Computed values

| Formula | Space group | Case | experimental value | Functional | Remark | Result |
|---|---|---|---|---|---|---|
| HgZn4STe4 | I-4 | - | - | DFT (r2SCAN) | - | lowest zone-centre optic mode frequency (negative when imaginary) 44.74 cm^-1 |
| Sr2ScBiO6 | R-3 | constrained to the Ba2ScBiO6 lattice | - | DFT (PBEsol) | - | lowest zone-centre optic mode frequency (negative when imaginary) -41.05 cm^-1 |
| TaCoSi | F-43m | - | - | AM05 | - | E_f -0.71 eV per atom |
| Cs3TaS2Se2 | Fmm2 | - | - | DFT (PBEsol) | - | static εr 7.3 |
| In2PSb | R3m | - | - | DFT (r2SCAN) | - | theoretical E_gap 0.00 eV |
| Ba2GaNbO6 | Fm-3m | - | - | hybrid DFT (HSE06) | - | theoretical E_gap 4.81 eV |
| La2OS2 | Ibam | - | - | evGW0@r²SCAN | - | theoretical E_gap 2.20 eV |
| Ca4B2O6BrCl | P3m1 | - | - | DFT (PBEsol) | - | cell volume per atom 15.3 Å3/atom |
| BaSrBeAs2 | Cm | - | - | PET-MAD-S 1.6 (machine-learned potential) | - | K0 40 GPa |
| BeGa2Te3Se | P1 | - | - | OFR2 | doubtful | CBM effective mass 0.45 m₀ |
| Zr6Ti4CuAg | I4/mmm | - | - | MACE-MPA-0 (machine-learned potential) | - | cell volume per atom 19.8 Å3/atom |
| MnCo2Al3 | P4/mmm | - | - | hybrid DFT (HSE06) | - | total magnetic moment per atom 0.57 Bohr magnetons per atom |
| zircon-type ScAsO4 | I41/amd | - | - | DFT (PBEsol) | - | cell volume per atom 11.6 Å3/atom |
| AuNi2In | I-4m2 | - | - | DFT (PBEsol) | - | cell volume per atom 14.2 Å3/atom |
| NbAsO5 | P4/n | - | - | DFT (PBEsol) | doubtful | κph ∥ c at room temperature 5.648 W m-1 K-1 |
| Li2MgZnH6 | R3 | at 6 GPa | - | DFT (PBEsol) | - | static εr 12.7 |
| Rb2NaLiZn2Se4 | C222 | - | - | DFT (PBEsol) | - | G_VRH 14.53 GPa; aggregate Young's modulus Y (VRH) 36.74 GPa; Poisson's ratio νH in the Hill approximation 0.264; polycrystalline longitudinal elastic wave velocity vl 3.238 km/s; transverse wave speed cT in a polycrystalline solid 1.833 km/s |
| Ni2Co3 | R-3m | - | - | MACE-MPA-0 (machine-learned potential) | without LO-TO splitting | maximum zone-center phonon frequency (no LO-TO splitting) 255 cm^-1 |
| ZrGeO4 | I-4m2 | - | - | rigid-ion Morse (force field) | doubtful: it relaxed to a cell whose proportions differ from the given one's by over 8% | lowest zone-centre optic mode frequency (negative when imaginary) 162.7 cm^-1 |
| YTl2BiSeS3 | Pm | - | - | DFT-LDA | doubtful: it includes the strain energy of another functional's geometry | E_f -0.96 eV per atom |
| Hf3ZrCN3 | I4mm | - | - | MS1 | - | electronic density of states near the Fermi level (within about 0.2 eV) 0.253 states/eV per atom |
| Tl7InS4 | P3m1 | - | - | PET-MAD-S 1.6 (machine-learned potential) | - | G_VRH 9.25 GPa; aggregate Young's modulus Y (VRH) 23.89 GPa; max. Γ phonon freq. (computed cell) 205.9 cm^-1; mixing enthalpy with respect to P-3m1 In2S and P-3m1 Tl2S 1.218 meV atom⁻¹; Poisson's ratio νH in the Hill approximation 0.292; polycrystalline longitudinal elastic wave velocity vl 2.029 km/s |
| RbNa2As | R-3m | - | - | hybrid DFT (HSE06) | - | cell volume per atom 31.4 Å3/atom |
| hexagonal LiO | P63/mmc | - | volume = 8.37 Å³/atom (diffraction) | PET-OMat-S (machine-learned potential) | - | cell volume per atom 8.3 Å3/atom |